First-principles data

Cd₂SrK₂Te₄ in C2/m was studied in mBJ, where its effective mass of electrons equals 0.50 m_e. Within PBEsol+D3(BJ), C₁₂H₂₄N₂Se₂ in P1̄ is found to have an orientationally averaged effective hole mass (harmonic average) of 8.961 m_e. Within r2SCAN, InB₄N₅ in I4̄ (remark: without LO-TO splitting) is found to have an ω_max(Γ) of 1016 cm^-1. CoIrSb2O8 in P-1 (-1.5% biaxial strain in the (010) plane) was studied in PBEsol+DMFT, where its max. long-lived d moment (PM state) equals 0.142 μB, its largest instantaneous d-electron local moment equals 1.234 μB and its quasiparticle mass enhancement factor m*/m_b equals 1.071. Within PBEsol+DMFT, PdSiS in Pca2₁ is found to have a max. long-lived d moment (PM state) of 0.000 μB and a largest instantaneous d-electron local moment of 0.852 μB. In₇PdBa₂ in P4̄m2 was studied in r2SCAN (remark: doubtful), where its density of electronic states g(E) within roughly 0.2 eV on either side of the Fermi level equals 0.373 states/eV per atom. La4PtO8 in Cmmm was studied in HSE06, where its density equals 7.799 g/cm3, its nearest-neighbor distance averaged over all atoms equals 2.126 Å, its unit cell dimension a equals 5.508 Å, its b lattice parameter equals 12.62 Å, its lattice constant c equals 5.385 Å and its Pt-site bond length averaged over the 6 nearest neighbours equals 1.990 Å. Within PBEsol, Al₈Au in I4/mmm is found to have a density of electronic states g(E) within roughly 0.2 eV on either side of the Fermi level of 0.336 states/eV per atom. InCu₆Y₆Ge₂ in C2/m (P = 5 GPa) was studied in r2SCAN, where its longest Ge bond length in the first coordination shell equals 2.630 Å and its volumetric change equals -5.456 %. Within optPBE-vdW, BiPt₂SbAs₂ in P2₁ is found to have a density of electronic states g(E) within roughly 0.4 eV on either side of the Fermi level of 0.250 states/eV per atom. CuCoSn4 in I422 was studied in optB86b-vdW, where its formation energy equals -0.04 eV atom⁻¹. alpha-MnMoO4-type VCrO₄ was studied in r²SCAN+rVV10, where its maximum site-projected spin moment equals 2.777 μB. When VCrO4 (VCrO4 type, Cmcm) is measured, the ordered moment is 2.1 μB (for Cr, neutron diffraction). Within MACE-MPA-0 (machine-learned potential), ordered Hg₀.₇₅Zn₀.₂₅Te in Pc is found to have a formation energy of -0.26 eV atom⁻¹. Within RPA@r²SCAN, rock-salt ScP in Fm3̄m is found to have a formation energy of -1.62 eV atom⁻¹. In the lab, it shows a formation enthalpy of -343 kJ/mol, or -1.78 eV/atom (298 K, Knudsen effusion at 1767-2209 K). Within TM, MnLaNP in P4/nmm (ferromagnetic (001) sheets with alternating magnetization) is found to have a density of electronic states g(E) within roughly 0.4 eV on either side of the Fermi level of 0.347 states/eV per atom and a maximum site-projected spin moment of 1.605 μB. Within EAM (force field), Ni₃Co₄ in I4/mmm (remark: without LO-TO splitting) is found to have an ω_max(Γ) of 308 cm^-1. SnGe₂SeTe₂ in P3̄m1 was studied in PET-MAD-S 1.6 (machine-learned potential), where its C44 equals 45.15 GPa, its ν (Hill average) equals 0.244, its longitudinal wave velocity of the polycrystalline aggregate equals 3.722 km s⁻¹, its transverse elastic wave velocity in the polycrystal equals 2.167 km s⁻¹ and its elastic Debye temperature θ_D equals 238.6 K. Within EAM (force field), AgCo₄W₃ in P3m1 is found to have a volume per atom of 14.5 Å3/atom. Within r2SCAN, CdAg₂SiS₄ in Pmn2₁ is found to have an orientationally averaged effective hole mass (harmonic average) of 0.908 m_e. Fe₃TiHfP₂ in R3m was studied in MACE-MPA-0 (machine-learned potential), where its formation energy equals -0.63 eV atom⁻¹. Within MS1, C4H5NO3 in P212121 (remark: doubtful) is found to have an orientationally averaged effective hole mass (harmonic average) of 8.121 m_e. Within PBEsol+DMFT, MnPd4Ni in P-1 is found to have a max. long-lived d moment (PM state) of 4.017 μB and a largest instantaneous d-electron local moment of 4.105 μB. BiSr₂SbO₆ in R3̄ (P = 8 GPa) was studied in HSE06, where its effective mass of electrons equals 0.47 m_e. FePS in P21/c was studied in PBEsol, where its volume per atom equals 12.6 Å3/atom. Within rev-vdW-DF2, MoVPt2S8 in P2 is found to have a net spin moment of 0.06 μ_B/atom. Within PBEsol, MgCu₂Cl₄ in C2 is found to have an energy difference ΔE with respect to the I4̄2m ordered configuration of 0.022 meV/atom. Within r²SCAN+rVV10, 1T-VSeS is found to have a unit cell dimension a of 3.262 Å, a lattice constant c of 6.034 Å, a density of 4.838 g/cm3 and a nearest-neighbor distance averaged over all atoms of 2.384 Å. AlSbO4 in Cmcm was studied in r2SCAN, where its computed minimum direct energy gap equals 1.993 eV. Np in P4/nmm (+3.6% biaxial strain in the (001) plane) was studied in PBEsol, where its volume per atom equals 18.1 Å3/atom. Experiment gives unstrained Np (Pnma) a volume of 19.22 Å³/atom (diffraction). Pb2HfO4 in I4/mmm (on the lattice of Ba2HfO4) was studied in BLYP, where its computed minimum direct energy gap equals 1.911 eV. Within r²SCAN+D3(BJ), Bi₂SrS₄ in R3̄m (ordering with R3̄m symmetry, 20% of pairs unlike) is found to have a formation energy of -0.84 eV atom⁻¹. Within r2SCAN, Ba2Ag2Te2Se in C2/m is found to have a volume per atom of 34.1 Å3/atom.